DFT results

compound & symmetry & case & functional & result & experiment \\
\hline
HgCd₃Zn₃Se₇ & R3m, no. 160 & - & PBE+D3(BJ) & ΔHf -0.51 eV per atom & - \\
ordered In₁.₅Al₀.₅O₃ & R3, no. 146 & +3.6% shear deformation between [1-100] and [0001] & PBE0@PBE & theoretical smallest valence-to-conduction band gap at the same k-point 3.845 eV & - \\
PtMoTe4 & P-6m2 & +2% biaxial strain in the (0001) plane & rev-vdW-DF2 & density of states N(E) averaged over approximately EF ± 0.2 eV 0.545 states/eV per atom; direction-averaged in-plane stress σip (positive for tension) 1.748 GPa & - \\
cubic SrSnO₃ & Pm-3m, no. 221 & - & LAK & cell volume per atom 13.6 A^3/atom & SrSnO3 (Pnma): volume 13.07 Å³/atom (diffraction) \\